Calculations on ZnSnN2 [R3m] with GGA-PBEsol yield a ρ of 6.546 g/cm³, an average nearest-neighbour interatomic distance of 2.035 Å, a lattice parameter along the a axis of 3.376 Å, a c-axis lattice parameter of 16.35 Å and an average distance from the Sn site to its first coordination shell of 2.015 Å.
Calculations on Li2PbO2 [C2/c] with GGA-PBE yield a ρ of 5.587 g/cm³, an average nearest-neighbour interatomic distance of 1.906 Å, a lattice parameter along the a axis of 7.594 Å, a lattice parameter b of 8.844 Å, a c-axis lattice parameter of 5.845 Å and a ∠(a, c) of the conventional cell of 130.0 degrees.
With DFT-LDA, we obtain for Sn2ZnS2Se [Cm] a ρ of 5.451 g/cm³, an average nearest-neighbour interatomic distance of 2.428 Å, a lattice parameter along the a axis of 15.66 Å, a lattice parameter b of 3.950 Å, a c-axis lattice parameter of 4.391 Å and a ∠(a, c) of the conventional cell of 90.96 degrees.
With GGA-PBE, we obtain for NaMgSb [P4/nmm] a ρ of 3.361 g/cm³, an average nearest-neighbour interatomic distance of 3.010 Å, a lattice parameter along the a axis of 4.656 Å, a c-axis lattice parameter of 7.705 Å and a mean distance d_avg of the 9 nearest atoms from the Na site of 3.486 Å. In experiments on it, a = 4.653 Å.
With GGA-PBEsol, we obtain for In2GaN3 [Imm2] a ρ of 6.743 g/cm³, an average nearest-neighbour interatomic distance of 2.019 Å, a lattice parameter along the a axis of 3.395 Å, a lattice parameter b of 10.24 Å, a c-axis lattice parameter of 4.838 Å and a mean distance d_avg of the 4 nearest atoms from the N site of 2.091 Å.
Calculations on Cr2AlSbSe6 [R3] with GGA-PBEsol yield a ρ of 5.269 g/cm³, an average nearest-neighbour interatomic distance of 2.535 Å, a lattice parameter along the a axis of 6.347 Å, a c-axis lattice parameter of 19.69 Å and a mean distance d_avg of the 8 nearest atoms from the Sb site of 2.969 Å.
Calculations on ZrGeO4 [P2_1] with DFT-LDA yield a ρ of 6.093 g/cm³, an average nearest-neighbour interatomic distance of 1.894 Å, a lattice parameter along the a axis of 4.934 Å, a lattice parameter b of 4.810 Å, a c-axis lattice parameter of 5.246 Å and a ∠(a, c) of the conventional cell of 94.06 degrees.
Calculations on PbSiCSn [P3m1] with GGA-PBE yield a ρ of 6.691 g/cm³, an average nearest-neighbour interatomic distance of 2.260 Å, a lattice parameter along the a axis of 3.494 Å, a c-axis lattice parameter of 8.593 Å and a mean distance d_avg of the 3 nearest atoms from the Pb site of 3.292 Å.
Calculations on ScGe2GaTe5 [P3m1] with rev-vdW-DF2 yield a ρ of 5.948 g/cm³, an average nearest-neighbour interatomic distance of 2.849 Å, a lattice parameter along the a axis of 4.120 Å, a c-axis lattice parameter of 17.05 Å and a mean distance d_avg of the 6 nearest atoms from the Ga site of 2.959 Å.
With rev-vdW-DF2, we obtain for SnWSeTe3 [P3m1] a ρ of 7.764 g/cm³, an average nearest-neighbour interatomic distance of 2.822 Å, a lattice parameter along the a axis of 3.607 Å, a c-axis lattice parameter of 14.51 Å and a mean distance d_avg of the 6 nearest atoms from the W site of 2.750 Å.
Calculations on PbSiBi2 [R3m] with rVV10 yield a ρ of 7.730 g/cm³, an average nearest-neighbour interatomic distance of 2.893 Å, a lattice parameter along the a axis of 4.003 Å, a c-axis lattice parameter of 30.33 Å and an average distance from the Bi site to its first coordination shell of 2.721 Å.
Calculations on Ni2Zn2PAs [P4mm] with GGA-PBEsol yield a ρ of 7.485 g/cm³, an average nearest-neighbour interatomic distance of 2.350 Å, a lattice parameter along the a axis of 3.430 Å, a c-axis lattice parameter of 6.674 Å and a mean distance d_avg of the 5 nearest atoms from the P site of 2.453 Å.
Calculations on PbMgSSe [P3m1] with GGA-PBE yield a ρ of 5.902 g/cm³, an average nearest-neighbour interatomic distance of 2.784 Å, a lattice parameter along the a axis of 3.997 Å, a c-axis lattice parameter of 6.964 Å and a mean distance d_avg of the 6 nearest atoms from the Mg site of 2.741 Å.
With DFT-LDA, we obtain for MgCdNi4O8 [F-43m] a ρ of 5.939 g/cm³, an average nearest-neighbour interatomic distance of 1.937 Å, a lattice parameter along the a axis of 8.236 Å and a mean distance d_avg of the 4 nearest atoms from the Mg site of 1.984 Å.
With GGA-PBEsol, we obtain for BaSrHfTiO6 [F-43m] (-2.25% biaxial strain in the (001) plane) a ρ of 7.189 g/cm³, an average nearest-neighbour interatomic distance of 2.116 Å, a shortest Sr–X distance (X in the first shell) of 2.783 Å, a longest Sr–X distance (X = first-shell neighbor) of 2.835 Å and a perpendicular strain ε⊥ along the (001) normal of 1.368 %.
With PBE+D3(BJ), we obtain for ReSSe [P6_3mc] a ρ of 9.229 g/cm³, an average nearest-neighbour interatomic distance of 2.435 Å, a lattice parameter along the a axis of 3.133 Å, a c-axis lattice parameter of 12.59 Å and a mean distance d_avg of the 6 nearest atoms from the Re site of 2.470 Å.
With GGA-PBE, we obtain for ScBN2 [P4/mmm] a ρ of 3.695 g/cm³, an average nearest-neighbour interatomic distance of 2.109 Å, a lattice parameter along the a axis of 2.982 Å, a c-axis lattice parameter of 4.233 Å and a mean distance d_avg of the 6 nearest atoms from the B site of 2.111 Å.
With GGA-PBEsol, we obtain for SrHfO3 [Cmcm] a ρ of 7.760 g/cm³, an average nearest-neighbour interatomic distance of 2.171 Å, a lattice parameter along the a axis of 8.081 Å, a lattice parameter b of 8.185 Å, a c-axis lattice parameter of 8.129 Å and a min. NN distance for Hf of 2.065 Å. As measured, SrHfO3 (perovskite) has a density of 7.74 g/cm³ (from unit-cell volume).
Calculations on MgSnO2 [P4mm] with PBE+D3(BJ) yield a ρ of 4.251 g/cm³, an average nearest-neighbour interatomic distance of 2.055 Å, a lattice parameter along the a axis of 3.865 Å, a c-axis lattice parameter of 4.576 Å and a mean distance d_avg of the 4 nearest atoms from the Mg site of 2.001 Å.
With r²SCAN, we obtain for H2TaNbO6 [R-3] a ρ of 6.920 g/cm³, an average nearest-neighbour interatomic distance of 1.566 Å, a lattice parameter along the a axis of 4.649 Å, a c-axis lattice parameter of 14.30 Å and a mean distance d_avg of the 3 nearest atoms from the H site of 1.459 Å.
Calculations on In2TeO [Ima2] with r²SCAN yield a ρ of 5.155 g/cm³, an average nearest-neighbour interatomic distance of 2.394 Å, a lattice parameter along the a axis of 6.243 Å, a lattice parameter b of 9.525 Å, a c-axis lattice parameter of 8.088 Å and a mean distance d_avg of the 2 nearest atoms from the O site of 2.117 Å.
With GGA-PBE, we obtain for zinc-blende BP [F-43m] a ρ of 2.953 g/cm³, an average nearest-neighbour interatomic distance of 1.969 Å, a lattice parameter along the a axis of 4.546 Å and a mean distance d_avg of the 4 nearest atoms from the B site of 1.969 Å. Measurements on BP (F-43m) find a density of 2.9 g/cm³ (cubic, 298 K) and a = 4.538 Å (sphalerite, 298 K, low-temperature form).
Calculations on Pb3HfTi2O9 [P4/mmm] with GGA-PBEsol yield a ρ of 9.063 g/cm³, an average nearest-neighbour interatomic distance of 2.127 Å, a lattice parameter along the a axis of 4.003 Å, a c-axis lattice parameter of 11.89 Å and a mean distance d_avg of the 6 nearest atoms from the Hf site of 2.031 Å.
With GGA-PBEsol, we obtain for CoAgAl5 [Cm] a ρ of 4.793 g/cm³, an average nearest-neighbour interatomic distance of 2.540 Å, a lattice parameter along the a axis of 9.076 Å, a lattice parameter b of 2.812 Å, a c-axis lattice parameter of 8.194 Å and a ∠(a, c) of the conventional cell of 91.74 degrees.
Calculations on ordered AlP0.75As0.25 [Pmm2] with DFT-LDA yield a ρ of 2.764 g/cm³, an average nearest-neighbour interatomic distance of 2.367 Å, a lattice parameter along the a axis of 3.885 Å, a lattice parameter b of 7.769 Å, a c-axis lattice parameter of 5.490 Å and a mean distance d_avg of the 4 nearest atoms from the Al site of 2.379 Å.
Calculations on HfZr3O8 [Immm] with GGA-PBE yield a ρ of 6.182 g/cm³, an average nearest-neighbour interatomic distance of 2.106 Å, a lattice parameter along the a axis of 6.511 Å, a lattice parameter b of 6.915 Å, a c-axis lattice parameter of 6.922 Å and a mean distance d_avg of the 6 nearest atoms from the Zr site of 2.116 Å.
Calculations on Mn6PtNiN2 [P4/mmm] with DFT-LDA yield a ρ of 10.34 g/cm³, an average nearest-neighbour interatomic distance of 1.976 Å, a lattice parameter along the a axis of 3.664 Å, a c-axis lattice parameter of 7.317 Å and a mean distance d_avg of the 12 nearest atoms from the Pt site of 2.612 Å.
With r²SCAN, we obtain for Pb3Zn3S5Te [P3m1] a ρ of 5.459 g/cm³, an average nearest-neighbour interatomic distance of 2.500 Å, a lattice parameter along the a axis of 4.028 Å, a c-axis lattice parameter of 23.94 Å and a mean distance d_avg of the 4 nearest atoms from the Pb site of 2.899 Å.
Calculations on LiHg3O2 [R-3m] with GGA-PBEsol yield a ρ of 9.176 g/cm³, an average nearest-neighbour interatomic distance of 2.039 Å, a lattice parameter along the a axis of 7.550 Å, a c-axis lattice parameter of 7.046 Å and a mean distance d_avg of the 2 nearest atoms from the Hg site of 2.238 Å.
Calculations on Au2ZnSnO4 [P-3m1] with GGA-PBEsol yield a ρ of 9.606 g/cm³, an average nearest-neighbour interatomic distance of 2.061 Å and a lattice parameter along the a axis of 3.201 Å.
Calculations on MgCaO2 [Ama2] with GGA-PBE yield a ρ of 2.584 g/cm³, an average nearest-neighbour interatomic distance of 2.054 Å, a lattice parameter along the a axis of 7.084 Å, a lattice parameter b of 8.375 Å, a c-axis lattice parameter of 8.352 Å and a mean distance d_avg of the 4 nearest atoms from the Ca site of 2.241 Å.
Calculations on ZrTa2Si6 [C222] with GGA-PBE yield a ρ of 7.516 g/cm³, an average nearest-neighbour interatomic distance of 2.607 Å, a lattice parameter along the a axis of 4.887 Å, a lattice parameter b of 8.394 Å, a c-axis lattice parameter of 6.695 Å and a mean distance d_avg of the 10 nearest atoms from the Zr site of 2.758 Å.